crystal  symmetry  case  observed  functional  remark  total magnetic moment per atom [Bohr magnetons per atom]
Co5MnPt2  I4/mmm  -  -  HSE  -  1.86
Fe2MnSi  Fm-3m  +1.6% biaxial strain in the (110) plane, other dimensions held  unstrained Fe2MnSi (Fm-3m): saturation moment per atom 0.525 μB (magnetization)  LDA  -  0.75
HfMnCu3Zn  R3m  -  -  GGA-PBEsol  not the ground state  0.44
Fr2MnCdBrCl5  Cm  -  -  GGA-PBEsol  -  0.50
Mn3Sn  P4mm  -  -  LDA  -  0.00
Ni7Au  Fm-3m  -  -  optB88-vdW  -  0.49
BaMnO6W  P312  -  -  WC  -  0.33
MgFeF6  R-3  +1.6% biaxial strain in the (0001) plane  -  r2SCAN+rVV10  -  0.50